Simulation summary

Task: estimate the MACE-MPA-0 (machine-learned potential) result for ScSbTe3 (Immm) (at 4 GPa).
Answer: volume 28.1 Å³/atom

Task: estimate the PBEsol result for orthorhombic AlGa2N3 (Imm2, #44).
Answer: volume 11.1 Å³/atom

Experiment gives BiSr2 (I4/mmm) a volume of 36.98 Å³/atom (diffraction).
Task: estimate the PBE result for tetragonal BiSr2 (I4/mmm, #139).
Answer: volume 40.0 Å³/atom

Task: estimate the PBE result for tetragonal OsCaO2Se (P4/mmm, #123).
Answer: volume 16.8 Å³/atom

Task: estimate the PBE result for orthorhombic Zn2MgO3 (Cmc2_1, #36).
Answer: volume 12.3 Å³/atom

Task: estimate the LDA result for cubic SnTiSr2O6 (Fm-3m, #225).
Answer: volume 12.2 Å³/atom

Task: estimate the PBEsol result for rhombohedral SnMgAs2 (R3m, #160).
Answer: volume 27.6 Å³/atom

Q: What does PET-OMAD-S (machine-learned potential) give for tetragonal TaInAg2O5 (P4mm, #99) (pressure: 10 GPa)?
A: The volume is 13.1 Å³/atom.